Calculated properties

We ran DFT (LDA) on Sn4GeS5Se5 (space group P3m1) and found that its theoretical band gap is 0.0 eV. When hexagonal Y₂O₃ (space group P-3m1, No. 164) is calculated with GW (G0W0@PBEsol), the theoretical band gap is 5.9 eV. Experiment gives Y2O3 (Ia-3) a band gap of 5.6 eV (approximate). We ran DFT (r2SCAN) on rutile TiO₂ (space group P4₂/mnm, No. 136) and found that its theoretical band gap is 2.2 eV. Experimentally, it has a band gap of 3.1 eV (rutile, nominal reported gap). When a 2D slab of PbSeO₃ (in-plane εxx = εyy = +1.5%) is calculated with PBE0@PBE, the theoretical band gap is 5.6 eV. When vacancy-ordered double perovskite SnCs₂Cl₆ (-1.2% (001) biaxial strain) is calculated with DFT-PBEsol, the theoretical band gap is 2.5 eV. In the lab, unstrained SnCs2Cl6 (vacancy-ordered double perovskite, Fm-3m) shows a band gap of 3.9 eV. When monoclinic Ge₂Bi₂Te₅ (space group Cm, No. 8) (+2% equibiaxial strain in (100), other strain components zero) is calculated with PBE0@PBE (remark: doubtful: the step to a band edge, which was taken from another method's bands, may not hold here), the theoretical band gap is 1.3 eV. When orthorhombic NbYO₄ (space group Cmmm, No. 65) (using the BiNbO₄ cell parameters) is calculated with DFT (LDA), the theoretical band gap is 2.1 eV. As measured, unstrained NbYO4 (monoclinic fergusonite, C2/c) has a band gap of 4.56 eV (powder, 300 K, diffuse reflectance). When trigonal BiAuInAg₉ (space group P3m1, No. 156) is calculated with DFT-PBEsol, the theoretical band gap is 0.0 eV. When Ga2Al2SbPAs2 (space group Aem2) (-3% biaxial strain in the (010) plane) is calculated with hybrid DFT (HSE06), the theoretical band gap is 1.1 eV. We ran GW (G0W0@PBE) on monoclinic ZnInSiN₃ (space group Cc, No. 9) (+2.4% (001) biaxial strain) and found that its theoretical band gap is 2.4 eV. When hexagonal MoWS₂Se₂ (space group P-6m2, No. 187) (-4.5% equibiaxial strain in (0001), other strain components zero) is calculated with DFT-PBE, the theoretical band gap is 0.8 eV. Experimentally, MoWS2Se2 (alloy, P63/mmc) has an optical gap of 1.74 eV (nanostructure, UV-Vis absorbance). When orthorhombic AlGa₂As₃ (space group Imm2, No. 44) (+1.6% strain applied along the [010] axis) is calculated with PBE+D3, the theoretical band gap is 0.7 eV. We ran HSE06@PBE on tetragonal SnZrSr₂O₆ (space group P4/mcc, No. 124) and found that its theoretical band gap is 4.9 eV. When trigonal Nb₂WC₃ (space group P-3m1, No. 164) (+1% (0001) biaxial strain) is calculated with DFT-PBE, the theoretical band gap is 0.0 eV. We ran hybrid DFT (HSE06) on tetragonal Sn₂ZnCdCu₄S₈ (space group P-42m, No. 111) (+1% (001) biaxial strain) and found that its theoretical band gap is 1.1 eV. When trigonal ordered Sn₀.₈Ge₀.₂Se₂ (space group P-3m1, No. 164) is calculated with DFT (LDA), the theoretical band gap is 0.0 eV.